DFT results

According to vdW-DF3-opt1, trigonal MgCaS2O8 [P-3m1, no. 164] has an atomic volume of 12.2 Å^3/atom.
According to SevenNet-l3i5 (machine-learned potential), ZnBi2O4 [C2/m] has an atomic volume of 15.7 Å^3/atom.
At the PET-MAD-S 1.6 (machine-learned potential) level, orthorhombic Cu5Ag3 [Cmmm, no. 65] shows an atomic volume of 13.7 Å^3/atom.
According to PBEsol, monoclinic Cu5Rh [C2/m, no. 12] has an atomic volume of 11.8 Å^3/atom.
At the PBEsol level, tetragonal ZnCaBaN2 [I4mm, no. 107] shows an atomic volume of 19.2 Å^3/atom.
According to r2SCAN+SOC, orthorhombic Pt2YGe [Pnma, no. 62] has an atomic volume of 18.2 Å^3/atom.
According to PBEsol, monoclinic Zn4HgS2Se3 [Cm, no. 8] has an atomic volume of 22.3 Å^3/atom.
At the PET-OMat-S (machine-learned potential) level, monoclinic CdZnHg2S4 [Cm, no. 8] shows an atomic volume of 24.9 Å^3/atom.
At the HSE06 level, monoclinic BiSrBaCl [Cm, no. 8] shows an atomic volume of 38.9 Å^3/atom.
At the r2SCAN level, cubic Co16RuFe3Zr4 [P-43m, no. 215] shows an atomic volume of 12.8 Å^3/atom.
According to r2SCAN, HgSe [Cmc21] has an atomic volume of 29.6 Å^3/atom. Experiment gives HgSe (F-43m) a volume of 28.07 Å³/atom (diffraction).
At the r2SCAN level, SrCa2P2 [P-3m1] shows an atomic volume of 28.7 Å^3/atom.
At the r2SCAN level, M-yttrium tantalate shows an atomic volume of 12.3 Å^3/atom. In the lab, YTaO4 (P2/c) shows a volume of 12.21 Å³/atom (diffraction).
According to PET-OMAD-S (machine-learned potential), BaPtGaPbGe [Aem2] has an atomic volume of 23.8 Å^3/atom.
According to PBEsol, rhombohedral Bi3Tl4Na4Cs4Sb [R3m, no. 160] has an atomic volume of 39.0 Å^3/atom.
According to PBEsol, tetragonal RhNbBaAs2 [I-4m2, no. 119] has an atomic volume of 21.9 Å^3/atom.
According to rVV10, monoclinic PtSnVSe6 [Cm, no. 8] has an atomic volume of 23.4 Å^3/atom.
According to r2SCAN, MgGa [P-6m2] has an atomic volume of 19.3 Å^3/atom. In the lab, MgGa (I41/a) shows a volume of 19.16 Å³/atom (diffraction).
At the HSE06 level, trigonal RhNaRb2Cl6 [P-3m1, no. 164] shows an atomic volume of 29.5 Å^3/atom.
At the r2SCAN level, LiAgC2 [P-6m2] shows an atomic volume of 16.4 Å^3/atom.
According to SevenNet-l3i5 (machine-learned potential), cubic RhPSe [P213, no. 198] has an atomic volume of 16.8 Å^3/atom.
According to HSE06, monoclinic InPd2Ca2 [C2/c, no. 15] has an atomic volume of 23.4 Å^3/atom.
At the PBEsol+D3 level, rhombohedral Mg2SbAsSe6 [R3, no. 146] shows an atomic volume of 24.7 Å^3/atom.
At the PBEsol level, cubic aluminum [P4132, no. 213] shows an atomic volume of 16.7 Å^3/atom. Experiment gives Al (Fm-3m) a volume of 16.41 Å³/atom (diffraction).
At the PET-OMat-S (machine-learned potential) level, cubic Au4GeSb3 [Pm-3m, no. 221] shows an atomic volume of 22.9 Å^3/atom.
At the MS-B86bl level, hexagonal Zn3Ir2NiLa3 [P-62m, no. 189] shows an atomic volume of 20.3 Å^3/atom.
At the SOGGA level, monoclinic ZnMgSr4Sb4 [Cm, no. 8] shows an atomic volume of 31.8 Å^3/atom.
According to r2SCAN, tetragonal CuRh2Mo [I4/mmm, no. 139] has an atomic volume of 13.7 Å^3/atom.
At the r2SCAN+SOC level, TiNb2 [I4/mmm] shows an atomic volume of 17.7 Å^3/atom.
At the PET-OMAD-S (machine-learned potential) level, BaCa2P2 [P-3m1] shows an atomic volume of 29.9 Å^3/atom.
According to HSE06, monoclinic Ag2CuO [C2/m, no. 12] has an atomic volume of 14.0 Å^3/atom.
According to PBEsol, Cs2KAu3C6 [C2/m] (remark: doubtful: it relaxed to a cell whose proportions differ from the given one's by over 8%) has an atomic volume of 27.2 Å^3/atom.